First-principles data

hafnium silicate in I4₁/amd, at 3 GPa
functional: PBE
remark: doubtful
conduction-band effective mass: 3.62 m_e

lithium fluoride, -0.5% biaxial strain in the (111) plane
functional: PBE
conduction-band effective mass: 0.84 m_e

InAlP₂ in P4̄m2
functional: GLLB-SC
conduction-band effective mass: 0.33 m_e

wurtzite AlN in P63mc, +3% biaxial strain in the (0001) plane
functional: r²SCAN
conduction-band effective mass: 0.30 m_e

ScGaN₂ in R3̄m
functional: PBEsol
conduction-band effective mass: 0.49 m_e

half-Heusler ScNiSb
functional: PBEsol
remark: doubtful: the gap is so narrow that the bands may be inverted
conduction-band effective mass: 0.80 m_e

scheelite-type barium molybdate
functional: PBEsol
remark: doubtful
conduction-band effective mass: 2.38 m_e

zinc telluride
functional: PBEsol
conduction-band effective mass: 0.08 m_e
observed: electron mass = 0.13 m_e

potassium chloride, at 8 GPa
functional: r²SCAN+D3(BJ)
conduction-band effective mass: 0.56 m_e
observed: KCl (Fm-3m) at ambient pressure: electron mass = 0.92 m_e (polaron, cyclotron resonance)

BGaP₂ in P4̄m2
functional: PBE
conduction-band effective mass: 0.26 m_e

rock-salt SrS in Fm-3m
functional: revTPSS
conduction-band effective mass: 0.40 m_e

InAlPAs in Pmm2
functional: PBEsol
conduction-band effective mass: 0.10 m_e

iron diphosphide in Pnnm, on the lattice of RuP2
functional: r²SCAN
conduction-band effective mass: 1.79 m_e

calcium cyanamide in R3̄m, -0.8% biaxial strain in the (0001) plane
functional: r²SCAN
conduction-band effective mass: 0.59 m_e

magnesium oxide, -1.2% biaxial strain in the (111) plane
functional: LAK
conduction-band effective mass: 0.37 m_e

Al2GaN3 in I4/mmm
functional: LDA
conduction-band effective mass: 0.47 m_e

HfPtSi in F4̄3m, +2.4% biaxial strain in the (001) plane, other dimensions held
functional: PBEsol
remark: doubtful
conduction-band effective mass: 1.11 m_e

orthorhombic calcium bromide
functional: PBE
conduction-band effective mass: 0.84 m_e

rock-salt MgSe in Fm-3m
functional: r²SCAN
conduction-band effective mass: 0.30 m_e

zinc selenide, +2% uniaxial strain along [001], other dimensions held
functional: PBE
conduction-band effective mass: 0.08 m_e
observed: unstrained ZnSe (F-43m): electron mass = 0.16 m_e (298 K, density-of-states)

BeZnS₂ in P4̄m2, -2.4% uniaxial strain along [001]
functional: PBEsol
conduction-band effective mass: 0.52 m_e

argutite (germanium dioxide)
functional: PBE
conduction-band effective mass: 0.20 m_e

MgZn₃S₄ in I4̄2m
functional: PBEsol
conduction-band effective mass: 0.19 m_e

Nb₂Fe₂SbAs in P4̄m2
functional: revTPSS
conduction-band effective mass: 0.28 m_e

stishovite (silica)
functional: LDA
conduction-band effective mass: 0.45 m_e
observed: SiO2 (amorphous): electron mass = 0.5 m_e (film, tunnelling effective mass, thermally grown thin oxide, Fowler-Nordheim tunnelling)

Li3Sb in Fm-3m, +0.8% uniaxial strain along [110]
functional: PBEsol
conduction-band effective mass: 0.37 m_e

InBPSb in R3m, +3% biaxial strain in the (0001) plane
functional: vdW-DF-C09
conduction-band effective mass: 0.16 m_e

AlB₂N₂P in I4̄m2
functional: LDA
conduction-band effective mass: 0.33 m_e

Ga₂AlN₃ in P3m1
functional: PBE+SOC
conduction-band effective mass: 0.19 m_e

zinc-blende silicon carbide, +2.4% uniaxial strain along [110], other dimensions held
functional: LDA
remark: doubtful: differences from other cells or methods may come from unequal k-meshes, smearings or other settings
conduction-band effective mass: 0.30 m_e
observed: unstrained SiC (3C, F-43m): electron mass = 0.32 m_e (conductivity)

ScCuS₂ in P3m1, +1.6% uniaxial strain along [0001], other dimensions held
functional: PBEsol
conduction-band effective mass: 0.67 m_e

cubic perovskite cesium cadmium fluoride in Pm3̄m, +2% biaxial strain in the (001) plane
functional: LDA
conduction-band effective mass: 0.39 m_e